formula & symmetry & case & functional & remark & result & experiment \\
\hline
InGa4N5 & No. 8 & 3 GPa & r2SCAN+rVV10 & - & theoretical lowest direct band-gap energy E_dir 1.440 eV & InGa4N5 (alloy, P63mc): band gap 2.66 eV (film, 45 nm, band-edge photoluminescence peak) \\
TaSe5 & No. 63 & -1% isotropic strain within the (100) plane & HSE06+D3(BJ) & - & theoretical energy band gap 0.00 eV & - \\
β-mercury sulfide & - & +3.6% axial strain in the [110] direction & Stillinger-Weber (force field) & - & V/N 25.4 Å³/atom & unstrained HgS (F-43m): volume 25.05 Å³/atom (diffraction) \\
LiGaCl4 & I-4 & at 2 GPa & HSE06 hybrid DFT & - & theoretical lowest direct band-gap energy E_dir 6.211 eV & - \\
Zn8Pb & No. 139 & - & DFT-LDA & - & electronic DOS in a window of about ±0.2 eV centered on the Fermi energy 0.288 states/eV per atom & - \\
Mn3Fe2Co2 & No. 69 & 3 GPa & r2SCAN meta-GGA & - & theoretical energy band gap 0.00 eV & - \\
La3Cu7Pd2 & No. 166 & - & PET-OMat-S (machine-learned potential) & - & c44 23.60 GPa; ν_VRH 0.371; longitudinal sound speed in the polycrystalline material 3.812 km/s; transverse wave speed cT in a polycrystalline solid 1.726 km/s; Debye temperature derived from elastic moduli 222.2 K & - \\
K2ScInO4 & No. 187 & +2% isotropic strain within the (0001) plane & PET-OMat-S (machine-learned potential) & - & E_strain 8.191 meV atom⁻¹; average in-plane normal stress (+ tensile, − compressive) 4.367 GPa & - \\
AgPt4Zn3 & No. 139 & - & DFT (PBEsol) & - & V/N 14.5 Å³/atom & - \\
Sr2PbSb2 & No. 36 & - & DFT (PBEsol) & - & VRH shear modulus G 13.57 GPa; modulus of elasticity (Hill average) 35.68 GPa; ν_VRH 0.315; longitudinal sound speed in the polycrystalline material 2.876 km/s; transverse wave speed cT in a polycrystalline solid 1.495 km/s & - \\
RbNaPb2P2 & No. 156 & - & DFT (PBEsol) & doubtful & electron band mass 0.22 mₑ & - \\
CaLa5S8 & No. 82 & - & HSE06 hybrid DFT & - & ΔHf -2.39 eV per atom & - \\
LuAg2O4 & No. 88 & - & r2SCAN meta-GGA & - & ΔHf -1.51 eV per atom & - \\
Hf5WZn2 & No. 139 & - & HSE06 hybrid DFT & - & electronic DOS in a window of about ±0.2 eV centered on the Fermi energy 0.608 states/eV per atom & - \\
FeCo2Ni9 & No. 123 & - & SevenNet-0 (machine-learned potential) & - & ΔHf 0.01 eV per atom & - \\
Cu2ZnGeTe4 & I-4 & at 6 GPa & r2SCAN meta-GGA & - & lattice parameter a 5.847 Å; unit-cell parameter c 11.63 Å; mass per unit volume 6.475 g/cm³; ⟨dNN⟩ 2.503 Å; shortest center-to-vertex distance in the Cu coordination polyhedron 2.478 Å; maximum first-shell bond length around copper 2.499 Å & Cu2ZnGeTe4 (stannite, I-42m) at ambient pressure: density 6.067 g/cm³ (300 K, X-ray) \\
Sr2CaB2Se6 & No. 12 & at the lattice parameters of Ba2CaB2Se6 & HSE06 hybrid DFT & - & theoretical lowest direct band-gap energy E_dir 2.493 eV; directional harmonic mean hole mass ⟨1/mh*⟩⁻¹ 0.612 mₑ & - \\
Mn2CoGe & No. 123 & - & optPBE-vdW & - & V/N 12.2 Å³/atom & - \\
Y2AsSb & No. 166 & - & r2SCAN meta-GGA & - & theoretical energy band gap 0.00 eV & - \\
tetragonal sodium tantalate & No. 127 & - & r2SCAN meta-GGA & doubtful: it includes the strain energy of another functional's geometry & ΔHf -2.92 eV per atom & NaTaO3 (orthorhombic perovskite, Pnma): formation enthalpy -1378 kJ/mol, or -2.856 eV/atom (powder, 298 K, oxide melt solution calorimetry with thermochemical cycle) \\
TiCo4Pt & No. 216 & -1.5% isotropic strain within the (111) plane & OFR2 & doubtful & net magnetization 0.92 μB/atom & - \\
Sr3Ag2Zn2Sb4 & No. 164 & [1-100]–[0001] shear strain: +6.75% & HSE06 hybrid DFT & - & theoretical energy band gap 0.00 eV & - \\
MnN2O2 & No. 164 & - & DFT (PBEsol) & - & largest local spin magnetic moment μ_spin 2.845 Bohr magnetons & - \\
LuCoGaO4 & Cm & at 12 GPa & r2SCAN meta-GGA & - & largest local spin magnetic moment μ_spin 2.470 Bohr magnetons & - \\